Computed values

- bcc elemental iron (space group Im-3m, cubic): DFT (PBE) density of states within about 0.2 eV of the Fermi level 0.962 states/eV per atom, mean Fermi velocity 3.970 10⁵ m/s, spin polarisation near the Fermi level 47.18 %, largest spin moment on one atom 2.221 μB [measured: ordered moment 2.2 μB (for Fe, neutron scattering)]
- TaMoS2Te2 (space group P3m1), at 2 GPa: PBE+D3(BJ) density of states within about 0.2 eV of the Fermi level 0.646 states/eV per atom
- Ag1 Zn3 (space group P-6m2, hexagonal), +3.6% biaxial strain in the (0001) plane: LDA (VWN) (remark: doubtful) density of states within about 0.2 eV of the Fermi level 0.257 states/eV per atom, mean Fermi velocity 10.59 10⁵ m/s
- Mg3ZnS4 (space group C2/m): DFT (PBEsol) density 3.256 g/cm³, mean distance to the nearest neighbour 2.552 Å, lattice constant a 12.05 Å, lattice constant b 3.636 Å, lattice constant c 6.300 Å, β of the conventional cell 99.92 °
- C2 Nb1 Ta1 (space group P-6m2, hexagonal), +2.4% biaxial strain in the (11-20) plane, other dimensions held: DFT (PBE) density of states within about 0.2 eV of the Fermi level 0.892 states/eV per atom, mean Fermi velocity 3.163 10⁵ m/s, energy relative to the unstrained cell 28.89 meV/atom, mean in-plane stress, positive in tension 15.69 GPa
- C1 N1 Nb1 Si1 (space group R3m, rhombohedral): DFT (PBE) density of states within about 0.2 eV of the Fermi level 0.153 states/eV per atom, mean Fermi velocity 4.785 10⁵ m/s
- As4 Co1 Sc2 Si1 (space group P-6m2, hexagonal): DFT (PBEsol) magnetic moment 0.16 μB/atom
- Nb1 Ru4 Ta3 (space group Pmmm, orthorhombic): BLYP density of states within about 0.2 eV of the Fermi level 0.898 states/eV per atom
- Bi2 Ge3 Te6 (space group R3m, rhombohedral), +0.5% biaxial strain in the (0001) plane: rev-vdW-DF2 volume 30.8 Å³/atom [measured: unstrained Bi2 Ge3 Te6 (R3m): volume 28.37 Å³/atom (diffraction)]
- Cd1 Co3 O4 (space group P-4m2, tetragonal): DFT (PBE) (remark: not the ground state) formation energy -0.73 eV/atom
- YGa2 (space group P6/mmm): vdW-DF2 volume 22.8 Å³/atom [measured: volume 21.05 Å³/atom (diffraction)]
- Cr1 Fe1 Ga1 O4 (space group Imma, orthorhombic): r2SCAN meta-GGA largest spin moment on one atom 3.590 μB
- Sr2MgWO6 (space group I4/m), +0.8% uniaxial strain along [001]: DFT (PBE) electron effective mass 1.30 m_e
- cubic boron antimonide: GW (G0W0@PBE) calculated smallest direct gap 3.134 eV
- B2 RuGa (space group Pm-3m): rev-vdW-DF2 (remark: without LO-TO splitting) highest zone-center phonon 207 cm-1
- Nb1 O6 Ta2 (space group P-3m1, trigonal), +2.4% biaxial strain in the (0001) plane: CHGNet 0.3.0 (machine-learned potential) lowest optical phonon at the zone centre (negative if imaginary) 58.02 cm⁻¹
- Ag1 Br1 Cl1 Li1 (space group P4/mmm, tetragonal), +2.4% biaxial strain in the (100) plane: MACE-MPA-0 (machine-learned potential) (remark: without LO-TO splitting) highest zone-center phonon 130 cm-1
- CoNiF4 (space group I4/mcm): PBE+U largest spin moment on one atom 2.810 μB
- TiMoN2 (space group P-3m1), P-3m1 order with 25% unlike pairs: r2SCAN meta-GGA density of states within about 0.4 eV of the Fermi level 0.327 states/eV per atom
- O9 Pb1 Sr2 Ti3 (space group P4/mmm, tetragonal): DFT (PBE) electron effective mass 0.63 m_e
- molybdenum monophosphide (MoP) (space group P63/mmc, hexagonal): r2SCAN meta-GGA (remark: doubtful) density of states at the Fermi level 0.433 states/eV per atom
- Ag1 Cl2 Na1 (space group P3m1, trigonal): rSCAN hole mass (harmonic mean over directions) 1.544 m_e
- fluorite cadmium(II) fluoride: HSE06@PBE calculated smallest direct gap 5.625 eV [measured: smallest direct gap 8.7 eV]
- Si2 Ta1 Ti1 (space group Pmmm, orthorhombic): PET-OMat-S (machine-learned potential) lowest optical phonon at the zone centre (negative if imaginary) -58.51 cm⁻¹
- Al2 In4 P3 Sb3 (space group Cm, monoclinic), +3.6% uniaxial strain along [100]: r2SCAN meta-GGA energy relative to the unstrained cell 8.496 meV/atom, uniaxial stress, positive in tension 2.712 GPa
- Li2 Nb1 O6 Os1 (space group R3, rhombohedral), -1.6% biaxial strain in the (0001) plane: DFT (PBEsol) magnetic moment 0.10 μB/atom
- Al1 Ga1 In2 O6 (space group Cm, monoclinic), +1% biaxial strain in the (100) plane, other dimensions held: MACE-MPA-0+D3(BJ) (machine-learned potential) energy relative to the unstrained cell 2.209 meV/atom, mean in-plane stress, positive in tension 2.925 GPa
- Lu1 Ni2 O5 Sr1 (space group Pmma, orthorhombic): PBE+U magnetic moment 0.33 μB/atom
- Ag1 Co1 Cu2 (space group C2/m, monoclinic): MACE-MPA-0 (machine-learned potential) volume 13.4 Å³/atom
- CaZnSeTe (space group R3m): HSE06@PBE calculated smallest direct gap 2.072 eV
- Pb5 S2 Se2 Te1 (space group I4mm, tetragonal), I4mm order with 60% unlike pairs: DFT (PBEsol) lattice constant a 4.317 Å, lattice constant c 30.64 Å, density 8.058 g/cm³, mean distance to the nearest neighbour 2.915 Å
- Al1 As2 In7 P6 (space group Pm, monoclinic): DFT-LDA electron effective mass 0.05 m_e